{"formula": "WSnSSe2Te", "sg": "P3m1", "xc": "HSE06", "electronic DOS in a window of about ±0.4 eV centered on the Fermi energy [states/eV per atom]": 0.150}
{"formula": "BeCu4S5", "sg": "R3m", "xc": "r²SCAN", "a-axis lattice constant [Å]": 3.576, "lattice constant c [Å]": 45.14, "ρ [g/cc]": 4.220, "mean NN distance [Å]": 2.196, "minimum first-shell distance around S [Å]": 2.118, "maximum first-shell bond length around sulfur [Å]": 2.288}
{"formula": "ordered Sn0.375Ge0.3125Si0.3125", "sg": "P3m1", "case": "(0001)-plane biaxial strain: -1%", "xc": "PBEsol", "average volume per atom [A^3/atom]": 25.6}
{"formula": "BiInCl6", "sg": "R-3", "xc": "HSE06", "bulk modulus K [GPa]": 20}
{"formula": "YF3", "sg": "P63/mmc", "xc": "LDA", "CBM effective mass [m_0]": 2.29}
{"formula": "FeIr3", "sg": "Pm-3m", "case": "(111)-plane biaxial strain: +2.25%", "xc": "PBEsol+SOC", "electronic DOS in a window of about ±0.4 eV centered on the Fermi energy [states/eV per atom]": 1.109, "max. atomic spin moment ms [Bohr magnetons]": 2.481, "maximum absolute site-resolved orbital moment m_orb [Bohr magnetons]": 0.086}
{"formula": "Ca2Pd6Ga", "sg": "C2/m", "xc": "HISS", "electronic DOS in a window of about ±0.2 eV centered on the Fermi energy [states/eV per atom]": 0.227}
{"formula": "YW4Cu3O12", "sg": "Im-3", "xc": "HSE06", "electronic DOS in a window of about ±0.4 eV centered on the Fermi energy [states/eV per atom]": 0.274}
{"formula": "GaBN2", "sg": "Pmma", "xc": "rev-vdW-DF2", "remark": "without LO-TO splitting", "highest-frequency Γ mode without LO–TO splitting [cm-1]": 1274}
{"formula": "HfTi2Si3", "sg": "C2", "xc": "r²SCAN", "ΔEf [eV per atom]": -0.80}
{"formula": "NbCo2", "sg": "P63/mmc", "case": "(0001)-plane biaxial strain: +1.6%", "xc": "r²SCAN", "electronic DOS in a window of about ±0.4 eV centered on the Fermi energy [states/eV per atom]": 1.283, "spin polarization near the Fermi level [%]": -13.67, "max. atomic spin moment ms [Bohr magnetons]": 1.677}
{"formula": "ordered Sn0.5Ge0.5", "sg": "P63mc", "xc": "LDA", "longitudinal wave speed cL in a polycrystal [km/s]": 4.262, "polycrystalline transverse sound velocity [km/s]": 2.529, "Debye characteristic temperature from elastic data [K]": 277.2}
{"formula": "Fe5SbAs3", "sg": "Imm2", "xc": "PBEsol", "net magnetic moment μ [Bohr magnetons per atom]": 0.77}
{"formula": "Pt4Ag3Sn", "sg": "I4/mmm", "xc": "AM05", "remark": "doubtful: the k-mesh, or the interpolation on it, may be too coarse", "electronic DOS in a window of about ±0.2 eV centered on the Fermi energy [states/eV per atom]": 0.350}
{"formula": "NbWSe5", "sg": "P21/m", "xc": "rev-vdW-DF2", "average volume per atom [A^3/atom]": 21.7}
{"formula": "Cu3GeO4", "sg": "I-42m", "xc": "r2SCAN+rVV10", "ΔEf [eV per atom]": -0.96}
{"formula": "Ir4Mn", "sg": "C2/m", "case": "under 8 GPa", "xc": "PBEsol+SOC", "electronic DOS in a window of about ±0.4 eV centered on the Fermi energy [states/eV per atom]": 0.935, "max. atomic spin moment ms [Bohr magnetons]": 2.041, "maximum absolute site-resolved orbital moment m_orb [Bohr magnetons]": 0.089}
{"formula": "Sb2Ga2Se3Te3", "sg": "P2/m", "xc": "LDA", "electronic DOS in a window of about ±0.2 eV centered on the Fermi energy [states/eV per atom]": 0.350}
{"formula": "Sc3SiS2", "sg": "Immm", "case": "(001)-plane biaxial strain: +0.5%", "xc": "HSE06", "average volume per atom [A^3/atom]": 18.7}
{"formula": "FeCo4Pt6Zn", "sg": "Pmm2", "xc": "HSE06", "remark": "doubtful: the cell isn't fully relaxed", "theoretical band-gap energy [eV]": 0.00}
{"formula": "NiAs-type AlAs", "sg": "P63/mmc", "case": "-2% uniaxial strain along [0001]", "experimental value": "unstrained AlAs (F-43m): volume = 22.67 Å³/atom (diffraction)", "xc": "OFR2", "average volume per atom [A^3/atom]": 17.8}
{"formula": "Pt2Ir3Al5", "sg": "P4/mmm", "case": "lattice fixed to that of Pt2Ni3Al5", "xc": "mBEEF", "electronic DOS in a window of about ±0.2 eV centered on the Fermi energy [states/eV per atom]": 0.377}
{"formula": "In2N", "sg": "P63mc", "xc": "r²SCAN", "electronic DOS in a window of about ±0.2 eV centered on the Fermi energy [states/eV per atom]": 0.220}
{"formula": "HfZr2Pt4As4", "sg": "Pm", "xc": "PBEsol", "ΔEf [eV per atom]": -0.85}